ε-InAu3 (-3% [001] uniaxial strain) was studied in DFT (r2SCAN) (remark: doubtful: the k-mesh, or the interpolation on it, may be too coarse), where its lattice parameter a equals 4.720 Å and its length of lattice vector c equals 5.055 Å. Measurements on InAu3 (Pmmn) find a = 4.746, b = 5.864, c = 5.168 Å (diffraction, on the paper's own axes).
Y8Si5C (I-4, tetragonal) (under biaxial strain of +1.2% in the (001) plane) was studied in DFT (PBEsol) (remark: without LO-TO splitting), where its highest optical phonon frequency at Γ equals 341 cm⁻¹.
Within DFT (PBEsol), Sn4STe3 (R-3m) (on the lattice of Pb4STe3) is found to have a calculated electronic band gap of 0.00 eV.
IrPS (P213) (+2.4% uniaxial strain along [001]) was studied in MS0, where its energy difference ΔE with respect to the unstrained lattice equals 11.61 meV atom⁻¹ and its σ_uniaxial (tensile > 0) equals 10.33 GPa.